Calculated properties

We ran DFT-PBEsol on ScAlN2 (P3m1) and found that its lattice parameter a is 3.327 Å, its unit-cell edge length c is 5.118 Å, its crystal density is 3.383 g/cm3 and its mean nearest-neighbour distance is 1.940 Å.
When CuAu-ordered Al0.5Ga0.5As (No. 115) (-0.5% [100] uniaxial strain) is calculated with GW (G0W0@PBE), the calculated minimum direct energy gap is 1.936 eV.
When trigonal Ge1 In1 S7 Sb3 (No. 156) is calculated with LDA (VWN), the hole effective mass (harmonic mean over directions) is 0.852 mₑ.
We ran DFT-PBEsol on ZrNb2N3 (P-3m1) (at 8 GPa) and found that its N(E) within ~0.2 eV of E_F is 0.390 states/eV per atom.
We ran DFT-PBEsol on Co3Cu (P-3m1) (-1.5% biaxial strain in the (11-20) plane) and found that its magnetic moment is 1.15 Bohr magnetons per atom.
We ran DFT-PBEsol on hexagonal Ir1 Mo1 (No. 187) and found that its formation energy per atom is -0.22 eV atom⁻¹.
We ran DFT (LDA) on trigonal ordered Sn0.5Ge0.5S1.75Se0.25 (No. 156) and found that its volume is 20.6 Å3/atom.
When tetragonal ordered PbHf0.5Ti0.5O3 (No. 123) is calculated with DFT-r2SCAN, the volume is 13.2 Å3/atom.
Measurements on unstrained NbOI2 (C2) find a highest zone-centre phonon of 612 cm⁻¹ (Raman). We ran PBE+D3(BJ) on NbOI2 (C2) (-3% uniaxial strain along [001]) (remark: without LO-TO splitting) and found that its highest optical phonon frequency at Γ is 442 1/cm.
When tetragonal F2 K4 Se2 Sr1 (No. 123) is calculated with PET-MAD-S 1.6+D3(BJ) (machine-learned potential), the C11 is 41.11 GPa, the C12 is 19.43 GPa, the C13 is 0.12 GPa, the C33 is 15.02 GPa and the C44 is -4.13 GPa.
Experiment gives Hf3 N4 (cubic Th3P4 type, I-43d) a band gap of 1.8 eV (nearly direct; spectroscopy combined with theory, soft X-ray spectroscopy). We ran HSE06@PBE on cubic Hf3 N4 (No. 220) and found that its calculated electronic band gap is 2.99 eV.
Experiment gives unstrained GaN (hexagonal, P63mc) a band gap of 3.4 eV. When hexagonal GaN (+1% [11-20] uniaxial strain) is calculated with HSE06@PBE, the calculated electronic band gap is 2.86 eV.